Computed values

orthorhombic GeS, under biaxial strain of -2.4% in the (100) plane by rev-vdW-DF2 => hole mass (harmonic mean over directions) 0.319 m_e, energy relative to the unstrained cell 9.096 meV/atom, mean in-plane stress, positive in tension -2.937 GPa; vs expt.: unstrained GeS (orthorhombic layered, Pnma): hole mass = 1.59 m_e (along b, 77 K, ARPES)